DFT results

- 1T-HfSe2 (P-3m1, No. 164), +1% uniaxial deformation along [0001]: HSE06+D3(BJ) calculated E_gap 1.15 eV [observed: unstrained HfSe2 (P-3m1): band gap = 1.31 eV (20 K, transmittance and thermoreflectance)]
- TiSi3C4 (P3m1, No. 156), pressurized to 7.5 GPa: r2SCAN calculated E_gap 1.24 eV
- Cd2RbBO3Cl2 (R32, No. 155): GAM calculated E_gap 2.48 eV
- BiTlCl6 (P312, No. 149): HSE06+D3 calculated E_gap 3.02 eV